Simulation summary

Compound, Space group, Functional, Remark, net spin moment [Bohr magnetons per atom], experiment
Sr₂TiGeN₄, "P4mm, #99", DFT-HSE06, -, 0.00, -
strontium tantalum oxide SrTa₄O₁₁, "Cmmm, #65", DFT-r2SCAN, -, 0.00, -
SiH₃I, "P2₁/c, #14", r²SCAN+D4, -, 0.00, -
thorium boride ThB₄, "P4/mbm, #127", DFT-PBE, -, 0.00, -
Li2NiCoO4, P-1, DFT-r2SCAN, -, 0.25, -
LiCo(SO₄)₂, "C2/m, #12", r²SCAN+U, -, 0.00, -
titanite-type MnSi₂O₅, -, DFT-HSE06, -, 0.00, -
WMoCl4F2, Cm, r²SCAN+rVV10, -, 0.00, -
ReAsBr, F-43m, DFT-r2SCAN, -, 0.00, -
NH₄FeS₂, "C2/c, #15", r²SCAN+rVV10, -, 0.00, -
NaOCN, "Fdd2, #43", DFT-PBE, -, 0.00, -
YRh5, P6/mmm, DFT-PBE, -, 0.00, -
Sc6Sn2As, P-62m, DFT-r2SCAN, -, 0.49, -
cesium iron chromium sulfide Cs₆FeCrS₆, "Cm, #8", DFT-r2SCAN, the magnetic order is undecided, 0.00, -
Mn₂Pt₃ intermetallic, "I4/mmm, #139", DFT-PBE, -, 0.00, -
LaSBr, P21/c, DFT-PBE, -, 0.00, -
vanadium chromium phosphide VCrP, "P4/nmm, #129", DFT-PBE, -, 0.00, -
B₂Se₂S, "Cmcm, #63", vdW-DF3-opt2, -, 0.00, -
Hf₆Rh₇Al₁₆ intermetallic, "Fm3̄m, #225", DFT-r2SCAN, -, 0.00, -
Si2P3H5, R3, DFT-r2SCAN, -, 0.00, -
Ti2MoZn, Fm-3m, DFT-r2SCAN, -, 0.00, -
holmium copper silicide HoCuSi, "P6₃/mmc, #194", DFT-PBE, 4f moments left out, 0.00, "saturation moment per atom 3.157 μB (in a saturating field, magnetization)"
barium iridium chloride Ba₂IrCl, "R3̄m, #166", r²SCAN+rVV10, -, 0.00, -
scandium platinum phosphide ScPtP, "F4̄3m, #216", r²SCAN+rVV10, -, 0.00, -